Simulation summary

At the r²SCAN, quasi-harmonic to first order level, Al₂Ge₂O₇ in C2/c, #15 shows a r²SCAN orientation-averaged coefficient of linear thermal expansion at 300 K of 2.5 ppm/°C, a r2SCAN average linear TEC in the range 300–1000 K of 4.1 ppm/°C, a thermodynamic Gruneisen parameter γth at T = 300 K from the r2SCAN meta-GGA of 0.36 and a r2SCAN thermal pressure coefficient at 300 K of 0.87 MPa/K.

At the DFT-HSE06 level, ZnAlSbTe in Pmn2₁, #31 shows a calculated bandgap of 2.18 eV.

Measurements on Sc (P63/mmc) find a volume of 25.00 Å³/atom (diffraction). According to r²SCAN+rVV10, hcp scandium has a volume of 24.8 Å³/atom.

According to DFT-r2SCAN, HfNbN₂ in P4/mmm, #123 has a volumetric mass density of 11.13 g/cm3, a formation energy with respect to competing phases of 129 meV atom⁻¹, an E_coh per atom of 7.12 eV/atom and an electronic density of states at the Fermi level N(EF) of 0.43 per eV per atom.

According to DFT-r2SCAN, ZrGeTe₃ in Pnma, #62 has a volumetric mass density of 5.40 g/cm3, a formation energy with respect to competing phases of 43 meV atom⁻¹ and an E_coh per atom of 3.91 eV/atom.

At the DFT-r2SCAN level, Fe5Sn in P-3m1 shows a volumetric mass density of 8.38 g/cm3, a formation energy with respect to competing phases of 52 meV atom⁻¹, an E_coh per atom of 4.37 eV/atom and an electronic density of states at the Fermi level N(EF) of 0.56 per eV per atom.

According to DFT-r2SCAN, Pt₅Te₄ in P2₁/c, #14 has an E_form of -0.34 eV/atom.

At the r²SCAN+U level, MgVO₃ in Cmcm, #63 shows a calculated Kane energy at the minimum direct band gap of 0.00 eV, a calculated energy of the absorption threshold above the fundamental gap of 0.12 eV, a birefringence value (Δn) at λ = 589 nm of 0.277 and a n at 589 nm of 1.98.

According to AMSET without the carriers' screening of phonons (r²SCAN's bands fitted to HSE06's, with spin-orbit coupling), Sc₃InS₆ in C2/c, #15 (temperature: 600, bands: hse06, carriers: holes, doping: 19) has an AMSET-predicted Seebeck coefficient α at nh = 10¹⁹ cm⁻³ and T = 600 K of 445 μV/K, a (S²σ)_max for hole doping (AMSET, T = 600 K) of 7.6 μW/(cm K²), a p-type PF_max (AMSET, best axis, 600 K) of 12.3 μW/(cm K²), an AMSET peak σS² along the most favorable axis divided by σS² along the least favorable axis at equal p-type doping and 600 K of 3.8 and a ZT_max (p-type, T = 600 K, κph assumed) of 0.34.

At the r²SCAN+rVV10 level, NaGe₃SbTe₅ in R3m, #160 shows a bulk elastic modulus of 39 GPa.

At the AMSET without the carriers' screening of phonons (r²SCAN's bands fitted to HSE06's, with spin-orbit coupling) level, Cd₅SeS₄ in I4̄, #82 (temperature: 600, bands: hse06, carriers: holes, doping: 19) shows an AMSET-predicted Seebeck coefficient α at nh = 10¹⁹ cm⁻³ and T = 600 K of 456 μV/K, a (S²σ)_max for hole doping (AMSET, T = 600 K) of 12.0 μW/(cm K²), a p-type PF_max (AMSET, best axis, 600 K) of 12.3 μW/(cm K²), an AMSET peak σS² along the most favorable axis divided by σS² along the least favorable axis at equal p-type doping and 600 K of 1.0 and a ZT_max (p-type, T = 600 K, κph assumed) of 0.45.

In the lab, MgScAlO4 (R-3m) shows a thermal conductivity of 4.2 W/(m K) (295 K, laser flash). According to DFT-r2SCAN, MgScAlO₄ in R3m, #160 has a κL along a at 300 K (BTE, r2SCAN) of 26.08 W/(m·K), a κ_lat,b (300 K, BTE, r2SCAN) of 26.08 W/(m·K), a lattice thermal conductivity along [001] at 300 K obtained by solving the BTE with r2SCAN force constants of 17.70 W/(m·K), a mean free path above which phonons carry half of the heat at 300 K (Boltzmann transport, r²SCAN) of 79.1 nm, an isotropic average of the lattice thermal conductivity tensor at 300 K without isotopic disorder (phonon Boltzmann equation, r2SCAN meta-GGA) of 23.43 W/(m·K) and a Γ_4ph/Γ_total of heat-carrying phonons at 300 K (r2SCAN, BTE) of 6.1 %.

According to Miller's rule for second-harmonic generation (r²SCAN's χ⁽²⁾, scaled to HSE06's gap), Hf₃SnO₈ in P2, #3 has a d_eff (1064 nm, best phase-matching direction) of 0.23 pm/V.

At the DFT-r2SCAN level, CaCu₃Zn₂ in P6/mmm, #191 shows an E_form of -0.20 eV/atom.

At the r²SCAN+rVV10 level, AcAs in Fm3̄m, #225 shows a volume of 33.0 Å³/atom.

At the r²SCAN, from the elastic constants level, CN in Pnnm, #58 shows a polycrystalline longitudinal sound velocity of 15.35 km/s, a transverse elastic wave velocity vt of the polycrystalline material of 9.98 km/s and an elastic Debye temperature of 1752 K.

According to DFT-r2SCAN, the (010) surface of Ca2Ag5 in Ibam has an electron work function of 3.24 eV.

According to DFT-r2SCAN, Mg₄CdS₅ in I4̄m2, #119 has a κL along a at 300 K (BTE, r2SCAN) of 15.07 W/(m·K), a κ_lat,b (300 K, BTE, r2SCAN) of 15.07 W/(m·K), a lattice thermal conductivity along [001] at 300 K obtained by solving the BTE with r2SCAN force constants of 5.95 W/(m·K), a mean free path above which phonons carry half of the heat at 300 K (Boltzmann transport, r²SCAN) of 37.2 nm, an isotropic average of the lattice thermal conductivity tensor at 300 K without isotopic disorder (phonon Boltzmann equation, r2SCAN meta-GGA) of 12.52 W/(m·K) and a Γ_4ph/Γ_total of heat-carrying phonons at 300 K (r2SCAN, BTE) of 12.8 %.

According to DFT-r2SCAN, MgRhP in P6̄2m, #189 has a volume of 14.5 Å³/atom.

According to G0W0@r²SCAN, LaGeBi in Cmcm has a G0W0 quasiparticle lifetime of electrons 2 eV above the Fermi level of 27.7 fs, an inelastic mean free path of electrons at 2 eV from one-shot GW of 3.0 nm, an inelastic mean free path of electrons at 5 eV from one-shot GW of 0.6 nm, a quasihole lifetime at 2 eV from one-shot GW of 8.5 fs and a hole IMFP at 2 eV (G0W0) of 3.4 nm.

At the Eliashberg theory (on r²SCAN's linear response, with PBEsol's spin-orbit correction) level, Y₃HfN₄ in Cmmm, #65 shows an electronic heat capacity coefficient calculated with r2SCAN, after any correction for spin-orbit interaction of 3.66 mJ/(mol K²), a Tc (anisotropic Eliashberg, r2SCAN, any SOC correction included) of 0.4 K, a λep of 0.33, a Tc from the isotropic Eliashberg equations using r2SCAN with any SOC correction applied of 0.1 K, a clean-limit λL (r2SCAN, SOC-corrected where applicable) of 46 nm and an intrinsic coherence length ξ0 (r²SCAN, SOC-corrected where applicable) of 8775 nm.

According to DFT-r2SCAN, CaBi₂Se₄ in Pnma, #62 has an E_form of -0.92 eV/atom.

At the DFT-r2SCAN level, LuCu₃S₃ in R3̄, #148 (remark: without LO-TO splitting) shows a highest Γ-point phonon frequency of 332 cm⁻¹.

According to DFT-r2SCAN, La₂ZnSb₄ in P4̄m2, #115 has a volumetric mass density of 6.81 g/cm3, a formation energy with respect to competing phases of -24 meV atom⁻¹, an E_coh per atom of 3.73 eV/atom and an electronic density of states at the Fermi level N(EF) of 0.39 per eV per atom.